Calculated properties

LDA predicts that B6PSb5 in P3m1 (remark: without LO-TO splitting) has a highest-frequency Γ mode without LO–TO splitting of 748 cm-1.
PET-OMat-S (machine-learned potential) predicts that MgGeN2 in Ima2 (remark: without LO-TO splitting) has a highest-frequency Γ mode without LO–TO splitting of 854 cm-1.
PBE+D3(BJ) gives a 2D form of Sb2SSeTe (in-plane strain: +1.5%, biaxial) (remark: without LO-TO splitting) a highest-frequency Γ mode without LO–TO splitting of 236 cm-1.
PET-OMAD-S (machine-learned potential) gives MoTi<sub>7</sub>N<sub>8</sub> in P2/m, #10 (remark: without LO-TO splitting) a highest-frequency Γ mode without LO–TO splitting of 624 cm-1.
PET-OMat-S (machine-learned potential) predicts that TaNbV<sub>2</sub>N<sub>4</sub> in Pm, #6 (remark: without LO-TO splitting) has a highest-frequency Γ mode without LO–TO splitting of 708 cm-1.
GFN1-xTB (tight binding) gives Ga4P2AsSb in R3m (remark: without LO-TO splitting) a highest-frequency Γ mode without LO–TO splitting of 330 cm-1.
MACE-MPA-0 (machine-learned potential) gives HfTaNbC3 in P3m1 (remark: without LO-TO splitting) a highest-frequency Γ mode without LO–TO splitting of 637 cm-1.
PET-OMAD-S (machine-learned potential) predicts that YPd2Si2 in I4/mmm (remark: without LO-TO splitting) has a highest-frequency Γ mode without LO–TO splitting of 443 cm-1.
rigid-ion Morse (force field) predicts that Zn<sub>4</sub>GeSiO<sub>8</sub> in I-4, #82 (remark: without LO-TO splitting) has a highest-frequency Γ mode without LO–TO splitting of 897 cm-1.
r2SCAN+rVV10 predicts that In<sub>3</sub>GaSe<sub>2</sub>S<sub>2</sub> in P3m1, #156 (remark: without LO-TO splitting) has a highest-frequency Γ mode without LO–TO splitting of 293 cm-1.
PET-OMAD-S (machine-learned potential) gives Ta<sub>4</sub>NbC<sub>5</sub> in C2/m, #12 (remark: without LO-TO splitting) a highest-frequency Γ mode without LO–TO splitting of 671 cm-1.
MACE-MPA-0 (machine-learned potential) gives a 2D slab of BiInSe<sub>3</sub> (under an in-plane biaxial strain of +3%) (remark: without LO-TO splitting) a highest-frequency Γ mode without LO–TO splitting of 205 cm-1.
MACE-MPA-0 (machine-learned potential) gives rutile germania in P4<sub>2</sub>/mnm, #136 (biaxial ε<sub>∥</sub> = +2.25%, (110) plane) (remark: without LO-TO splitting) a highest-frequency Γ mode without LO–TO splitting of 744 cm-1. As measured, unstrained GeO2 (rutile-type, P42/mnm) has a highest zone-centre phonon of 873 cm⁻¹ (300 K, micro-Raman spectroscopy).
PET-OMAD-S+D3(BJ) (machine-learned potential) predicts that In<sub>3</sub>P<sub>2</sub>Sb in P3m1, #156 (remark: without LO-TO splitting) has a highest-frequency Γ mode without LO–TO splitting of 325 cm-1. Experimentally, In3P2Sb (alloy, F-43m) has a highest zone-centre phonon of 295 cm⁻¹ (film, room-temperature Raman scattering).
SevenNet-l3i5 (machine-learned potential) gives In<sub>3</sub>NPAs in P3m1, #156 (remark: without LO-TO splitting) a highest-frequency Γ mode without LO–TO splitting of 472 cm-1.
PBE predicts that CuAu-ordered Ga<sub>2</sub>AsP (at the lattice parameters of Al<sub>2</sub>AsP) (remark: without LO-TO splitting) has a highest-frequency Γ mode without LO–TO splitting of 334 cm-1.
LDA gives GeSn2 in I-4m2 (remark: without LO-TO splitting) a highest-frequency Γ mode without LO–TO splitting of 226 cm-1.
PBEsol gives NaLiHfMoO<sub>6</sub> in R3, #146 (remark: without LO-TO splitting) a highest-frequency Γ mode without LO–TO splitting of 888 cm-1.
PBEsol predicts that hexagonal chromium disilicide (remark: without LO-TO splitting) has a highest-frequency Γ mode without LO–TO splitting of 483 cm-1. In the lab, it shows a highest zone-centre phonon of 456 cm⁻¹ (single crystal, 295 K, circularly polarised Raman).
PBEsol predicts that beta-tin(II) telluride (biaxial ε<sub>∥</sub> = +1.5%, (001) plane) (remark: without LO-TO splitting) has a highest-frequency Γ mode without LO–TO splitting of 32 cm-1. Experimentally, unstrained SnTe (rock salt, Fm-3m) has a zone-centre TO phonon of 3.2 meV (4 K).
SevenNet-0 (machine-learned potential) gives FeSnF<sub>4</sub> in Cmmm, #65 (remark: without LO-TO splitting) a highest-frequency Γ mode without LO–TO splitting of 400 cm-1.
PBE gives B2 AgLa (biaxial ε<sub>∥</sub> = +2%, (001) plane) (remark: without LO-TO splitting) a highest-frequency Γ mode without LO–TO splitting of 94 cm-1.
SevenNet-0+D3(BJ) (machine-learned potential) gives ordered Al0.5In0.5GaO3 in P-3m1 (remark: without LO-TO splitting) a highest-frequency Γ mode without LO–TO splitting of 672 cm-1.
PBE gives Zn<sub>2</sub>TiGeO<sub>6</sub> in R3, #146 (remark: without LO-TO splitting) a highest-frequency Γ mode without LO–TO splitting of 658 cm-1.
PBEsol predicts that InGa<sub>2</sub>P<sub>3</sub> in P3m1, #156 (remark: without LO-TO splitting) has a highest-frequency Γ mode without LO–TO splitting of 369 cm-1.
PBE predicts that InCuAl<sub>2</sub>O<sub>4</sub> in P-6m2, #187 (remark: without LO-TO splitting) has a highest-frequency Γ mode without LO–TO splitting of 758 cm-1.
PBEsol predicts that In5N2P2As in I-4m2 (remark: without LO-TO splitting) has a highest-frequency Γ mode without LO–TO splitting of 431 cm-1.
PET-MAD-S 1.6 (machine-learned potential) gives PbWO<sub>4</sub> (PWO) in I4<sub>1</sub>/amd, #141 (remark: without LO-TO splitting) a highest-frequency Γ mode without LO–TO splitting of 929 cm-1. As measured, PbWO4 (scheelite, I41/a) has a highest zone-centre phonon of 905 cm⁻¹ (Ag W-O stretch, Raman).
r2SCAN predicts that Zn2InAlO5 in P63/mmc (-1% biaxial strain in the (0001) plane) (remark: without LO-TO splitting) has a highest-frequency Γ mode without LO–TO splitting of 736 cm-1.
SevenNet-l3i5 (machine-learned potential) predicts that LiYHfZrO6 in I-4 (remark: without LO-TO splitting) has a highest-frequency Γ mode without LO–TO splitting of 809 cm-1.
r2SCAN gives TaBSi<sub>2</sub> in P3m1, #156 (remark: without LO-TO splitting) a highest-frequency Γ mode without LO–TO splitting of 507 cm-1.
MACE-MPA-0 (machine-learned potential) predicts that NiPdMn<sub>2</sub>Co<sub>4</sub>O<sub>8</sub> in C2/m, #12 (remark: without LO-TO splitting) has a highest-frequency Γ mode without LO–TO splitting of 664 cm-1.